DFT results

CaRhNiSi2 (calcium rhodium nickel silicide) in I-4m2, +1.2% uniaxial deformation along [110]
functional: r2SCAN
volume: 15.9 Å³ per atom

AuInTeSe in P1
functional: r2SCAN
volume: 29.9 Å³ per atom

Zn2Mg2SeTe3 in R3m
functional: vdW-DF-cx
ΔEf: -0.66 eV atom⁻¹

Ca2FeCo3Si4 (calcium iron cobalt silicide) in C222
functional: HSE06
density of states within about 0.4 eV of the Fermi energy: 0.287 states/eV per atom
ω_max(Γ) of the simulation cell: 429.2 1/cm
ΔH_mix relative to CaFe2Si2 (I4/mmm) and CaCo2Si2 (I4/mmm): 87.44 meV atom⁻¹

Sc-In-Al compound Sc3In2Al in P4/mmm
functional: r2SCAN
ΔEf: -0.53 eV atom⁻¹

PdFeOTe in P4/nmm, -1% uniaxial deformation along [110]
functional: MACE-MPA-0 (machine-learned potential)
total energy per atom referenced to zero strain: 1.059 meV atom⁻¹
uniaxial normal stress (compression negative): -1.947 GPa

Ga4Al2AsSb5 in P3m1
functional: PBEsol
bulk modulus B0: 54 GPa

Pd9AlSn2 in P-3m1
functional: r2SCAN
ΔEf: -0.53 eV atom⁻¹

Li2SrSe2 (lithium strontium selenide) in P-3m1
functional: PBEsol
static dielectric constant κ: 9.4

SiSn in P6_3mc
functional: GFN1-xTB (tight binding)
remark: without LO-TO splitting
maximum zone-center phonon frequency (no LO-TO splitting): 362 1/cm

Li2B (lithium boride) in R-3m, same cell size and shape as Mg2B
functional: r2SCAN+D3(BJ)
(ρλ)_c: 31.04 10⁻¹⁶ Ω m²

TiSe (titanium selenide) in P6_3/mmc
functional: PBEsol
a-axis lattice constant: 3.357 Å
c: 6.755 Å
density: 6.389 g/cm³
mean NN distance: 2.571 Å
Ti–neighbour distance averaged over the 6 closest atoms: 2.571 Å
expt.: a = 3.559, c = 6.22 Å (diffraction)

Fr2AsOCl4F in I4mm, -2.4% uniaxial deformation along [001]
functional: HSE06
theoretical direct band gap: 3.571 eV

Heusler MnCo2Si, biaxially strained by +0.5% in the (001) plane
functional: PBEsol
volume: 10.8 Å³ per atom
expt.: unstrained MnCo2Si (Fm-3m): volume = 11.09 Å³/atom (diffraction)

LaYMo2N6 in Pm, -2.4% uniaxial strain along [001]
functional: r2SCAN
lowest optical phonon frequency at Γ (imaginary shown as negative): 51.20 1/cm
average high-frequency dielectric constant: 7.235
isotropically averaged refractive index n(λ → ∞): 2.690

In2S2Se in Immm
functional: PET-MAD-S 1.6 (machine-learned potential)
arithmetic mean of the Voigt and Reuss shear moduli: 27.62 GPa
Young's modulus (Voigt–Reuss–Hill average): 69.63 GPa
Voigt-Reuss-Hill Poisson ratio ν_VRH: 0.260
vL (polycrystal): 4.114 km s⁻¹
vt (polycrystal): 2.342 km s⁻¹
Debye temperature from elastic constants: 266.6 K